Computed values

At the PBE+D4 level, BaHg in Pm$\bar{3}$m (remark: without LO-TO splitting) shows an ω$_{max}$(Γ) of 73 cm^-1.
According to DFT-PBEsol, tantalum digermanide (TaGe$_2$) in I4/mmm (under uniaxial strain of +3% in the [100] direction) (remark: without LO-TO splitting) has an ω$_{max}$(Γ) of 226 cm^-1.
According to DFT-PBEsol, Sn$_2$SSe in Pmm2 (under uniaxial strain of -1% in the [010] direction) (remark: without LO-TO splitting) has an ω$_{max}$(Γ) of 104 cm^-1.
At the PBE+D3 level, B$_2$AlP$_2$As in P3m1 (uniaxially strained by +2.4% along [0001], zero transverse strain) (remark: without LO-TO splitting) shows an ω$_{max}$(Γ) of 720 cm^-1.
As measured, HgTe (zinc blende, F-43m) has a highest zone-centre phonon of 116 cm⁻¹ (film, 1.5 K, resonant Raman scattering). According to MACE-MPA-0+D3(BJ) (machine-learned potential), coloradoite (mercury telluride) (remark: without LO-TO splitting) has an ω$_{max}$(Γ) of 106 cm^-1.
According to MACE-MPA-0 (machine-learned potential), In4PAs3 in Pmm2 (remark: without LO-TO splitting) has an ω$_{max}$(Γ) of 299 cm^-1.
According to MACE-MPA-0 (machine-learned potential), WCu2Al in Fm-3m (remark: without LO-TO splitting) has an ω$_{max}$(Γ) of 261 cm^-1.
At the DFT-PBEsol level, NbTeF$_2$ in P4/mmm (remark: without LO-TO splitting) shows an ω$_{max}$(Γ) of 536 cm^-1.
At the DFT-PBEsol level, Sr$_2$ZrSnO$_6$ in I4/m (under uniaxial strain of -0.8% in the [001] direction) (remark: without LO-TO splitting) shows an ω$_{max}$(Γ) of 788 cm^-1.
According to MACE-MPA-0 (machine-learned potential), RhCuAl in P3m1 (remark: without LO-TO splitting) has an ω$_{max}$(Γ) of 318 cm^-1.
At the DFT-PBE level, CoFe in Pm$\bar{3}$m (remark: without LO-TO splitting) shows an ω$_{max}$(Γ) of 245 cm^-1.
At the PET-OMAD-S (machine-learned potential) level, Ca$_4$BiAs in I4mm (under 1 GPa) (remark: without LO-TO splitting) shows an ω$_{max}$(Γ) of 233 cm^-1.
At the DFT-PBEsol level, HfSnO4 in Cmmm (+1.2% uniaxial strain along [100]) (remark: without LO-TO splitting) shows an ω$_{max}$(Γ) of 752 cm^-1.
At the vdW-DF-C09 level, CoSe in P63/mmc (at 2 GPa) (remark: without LO-TO splitting) shows an ω$_{max}$(Γ) of 224 cm^-1.
According to DFT-PBE, rock-salt hafnium nitride in Fm$\bar{3}$m (under 3 GPa) (remark: without LO-TO splitting) has an ω$_{max}$(Γ) of 499 cm^-1.
According to SevenNet-0+D3(BJ) (machine-learned potential), SnSiO$_4$ in R$\bar{3}$m (remark: without LO-TO splitting) has an ω$_{max}$(Γ) of 1136 cm^-1.
Experiment gives HfZrSi2O8 (alloy, I41/amd) a highest zone-centre phonon of 1014 cm⁻¹ (Raman spectroscopy). According to DFT-PBEsol, HfZrSi$_2$O$_8$ in I$\bar{4}$m2 (remark: without LO-TO splitting) has an ω$_{max}$(Γ) of 1000 cm^-1.
According to DFT-PBE, a 2D sheet of bismuth telluride (Bi$_2$Te$_3$) (biaxial strain ε$_∥$ = +0.75%) (remark: without LO-TO splitting) has an ω$_{max}$(Γ) of 139 cm^-1.
At the DFT-PBEsol level, ScLiSTe in Pmm2 (remark: without LO-TO splitting) shows an ω$_{max}$(Γ) of 407 cm^-1.
In experiments on ZnO (P63mc), the highest zone-centre phonon is 552 cm⁻¹ (the silent B1 mode, at 10 K, by inelastic neutron scattering, on a single crystal). According to DFT-PBEsol, body-centered tetragonal zinc oxide (under 3 GPa) (remark: without LO-TO splitting) has an ω$_{max}$(Γ) of 586 cm^-1.
According to DFT-PBEsol, Li$_2$RuAl in F$\bar{4}$3m (remark: without LO-TO splitting) has an ω$_{max}$(Γ) of 457 cm^-1.
According to DFT-PBE, TaN in P63/mmc (remark: without LO-TO splitting) has an ω$_{max}$(Γ) of 650 cm^-1.
According to PET-OMat-S (machine-learned potential), Hf$_5$SiN$_8$ in F$\bar{4}$3m (remark: without LO-TO splitting) has an ω$_{max}$(Γ) of 816 cm^-1.
At the SevenNet-0 (machine-learned potential) level, Cd$_3$ZnSe$_2$Te$_2$ in P3m1 (uniaxially strained by -4.5% along [0001], zero transverse strain) (remark: without LO-TO splitting) shows an ω$_{max}$(Γ) of 209 cm^-1.
When unstrained BaTiO3 (P4mm) is measured, the highest zone-centre phonon is 515 cm⁻¹ (single crystal, Raman). At the SevenNet-l3i5 (machine-learned potential) level, tetragonal barium titanate in P4mm (uniaxially strained by +2% along [100], zero transverse strain) (remark: without LO-TO splitting) shows an ω$_{max}$(Γ) of 565 cm^-1.
As measured, MoO3 (Pnma) has a highest zone-centre phonon of 996 cm⁻¹ (298 K, b_u Mo-O stretch, infrared). At the rVV10 level, molybdenum trioxide-II in P2$_1$/m (remark: without LO-TO splitting) shows an ω$_{max}$(Γ) of 995 cm^-1.
At the DFT-PBEsol level, NiPd in P$\bar{3}$m1 (remark: without LO-TO splitting) shows an ω$_{max}$(Γ) of 275 cm^-1.
According to SevenNet-l3i5 (machine-learned potential), Mg$_2$ScGa$_3$O$_8$ in R$\bar{3}$m (remark: without LO-TO splitting) has an ω$_{max}$(Γ) of 639 cm^-1.
According to DFT (r2SCAN), InF3 in R-3c (at 15 GPa) (remark: without LO-TO splitting) has an ω$_{max}$(Γ) of 633 cm^-1.
According to DFT (r2SCAN), MnAl in Pm-3m (remark: doubtful; without LO-TO splitting) has an ω$_{max}$(Γ) of 308 cm^-1.
Measurements on BiSbO4 (C2/c) find a highest zone-centre phonon of 783 cm⁻¹ (powder, Raman). According to DFT-PBEsol, bismuth antimonate (BiSbO$_4$) in Cmmm (remark: without LO-TO splitting) has an ω$_{max}$(Γ) of 688 cm^-1.
According to SevenNet-0+D3(BJ) (machine-learned potential), yttrium orthoaluminate (YAlO$_3$) in P3m1 (remark: without LO-TO splitting) has an ω$_{max}$(Γ) of 725 cm^-1.